First-principles data

Crystal  Space group  System  Method  Theoretical minimum direct band gap [eV]  experiment
cubic K2SiF6  Fm-3m  -  HSE06@PBE  9.797  optical gap = 9.6 eV (powder, 7.3 K, exciton peak in synchrotron VUV luminescence excitation spectrum)
PbSi3C4  P3m1  +1.5% uniaxial strain along [11-20]  r2SCAN0  2.752  -
GeSi  Pmm2  (001) plane strained biaxially by +3%  PBE  0.411  -
AlAsInP  Pmm2  -  HSE06  1.919  -
GaAlS3  Cc  -  PBE0@PBE  4.093  -
Y2TaAsO8  Cm  -  HSEsol  4.757  -
PtSe  P42/mmc  constrained to the PtS lattice  r²SCAN  1.028  -
In4P3Sb  P-43m  -  HSE06  0.704  -
2H-aluminum nitride  -  (0001) plane strained biaxially by -2.4%  HSE06  6.149  unstrained AlN (wurtzite, P63mc): band gap = 6.2 eV (298 K)
KAg2PS4  I-42m  -  PBE  1.759  -
PbCd2F6  I4/mmm  +3% biaxial strain in the (001) plane  GLLB-SC  5.185  -
Ruddlesden-Popper strontium orthostannate  I4/mmm  (001) plane strained biaxially by -0.75%  HSE06@PBE  4.601  unstrained Sr2SnO4 (Cmce): optical gap = 4.6 eV (roughly, at an unstated temperature, by optical absorption)
AlGaInP3  Cm  -1.5% strain applied along the [010] axis  RPBE  1.581  -
2H-tungsten diselenide  P63/mmc  -3% strain applied along the [0001] axis  PBE+D3(BJ)  1.487  unstrained WSe2 (P63/mmc): smallest direct gap = 1.69 eV (0 K, reflectance of the A exciton)
Mo2Se3Te  P3m1  -1.5% strain applied along the [11-20] axis  optB88-vdW  0.946  Mo2Se3Te (alloy, P63/mmc): optical gap = 1.42 eV (1 layer, photoluminescence peak)
Bi2NaO4Rb  C2  -  HSE06@PBE  3.181  -
BiLi6O6Rb  R-3m  constrained to the KLi6BiO6 lattice  PBE  1.578  -
GeSe (germanium monoselenide)  -  sheet, in-plane strain: +0.75%, biaxial  HSE06  1.604  -
cuprite (dicopper oxide)  -  (110) plane strained biaxially by +2.4%  PBEsol+D3(BJ)  0.481  unstrained Cu2O (Pn-3m): band gap = 2.02 eV
O2PbSTi  P4mm  -  HSE06  2.191  -
AlGa2InO6  R3  +0.5% strain applied along the [1-100] axis  HSE06@PBE  4.530  -
TlAlF4  P4/mmm  -1.5% uniaxial strain along [001]  HSE06@PBE  5.482  -
CdInO4Sc  R3m  under uniaxial strain of +3% in the [0001] direction, other dimensions fixed  PBE  1.133  -
MgSn3Cd2O6  P4mm  -  HSE06@PBE  1.546  -
O3PdSr2  Immm  (001) plane strained biaxially by +1.2%  revPBE  0.396  -
Ga6P4SbAs  Cm  on the lattice of Al6P4SbAs  mBJ  1.598  -
F2LiRb  C2/c  +1.6% strain applied along the [100] axis  PBE+D3(BJ)  6.497  -
rocksalt sodium bromide  -  under uniaxial strain of +3% in the [001] direction, other dimensions fixed  WC  3.868  unstrained NaBr (NaCl structure, Fm-3m): band gap = 7.5 eV
SrTiO3  Amm2  -  HSE06  3.811  SrTiO3 (cubic perovskite, Pm-3m): smallest direct gap = 3.75 eV
GaInS3  Cm  constrained to the InGaSe3 lattice  HSE06@PBE  0.969  unstrained GaInS3 (P61): band gap = 2.73 eV (imaging spectroscopic ellipsometry)
Al4GaInN6  P3m1  pressurized to 10 GPa  PBE  1.553  -
As2Cs2Pd  Cmcm  -  HSE06@PBE  1.826  -